First-principles data

When a sheet of Bi4Se3S3 is calculated with PBE (remark: doubtful), the ionization energy is 4.74 eV. We ran PBE on a 2D form of Hf2Pt2S5Se3 and found that its hole mass (harmonic mean over directions) is 0.271 m_e. When Al2Ga5O12Sc (No. 146) is calculated with PBEsol, the mean electron mass is 0.31 m_e. When CrMoN2 (No. 164) is calculated with BLYP, the bulk modulus is 310 GPa. We ran LDA on OZn (+1% [11-20] uniaxial strain) (remark: without LO-TO splitting) and found that its top optical phonon is 546 cm-1. When OZn (P63mc) is measured, the highest zone-centre phonon is 552 cm⁻¹ (the silent B1 mode, at 10 K, by inelastic neutron scattering, on a single crystal). When chalcopyrite AgAlTe2 (+1.5% (001) biaxial strain) is calculated with LDA, the mean electron mass is 0.09 m_e. We ran PET-MAD-S 1.6 (machine-learned potential) on GeO8SnTi2 (No. 35) and found that its volume is 10.6 Å³/atom. We ran r2SCAN+rVV10 on ZrSiTe (P4/nmm) (-3% uniaxial strain along [110], other dimensions held) (remark: doubtful: it relaxed to a cell whose proportions differ from the given one's by over 8%) and found that its energy relative to the unstrained cell is 12.92 meV/atom and its uniaxial stress, positive in tension is -6.524 GPa.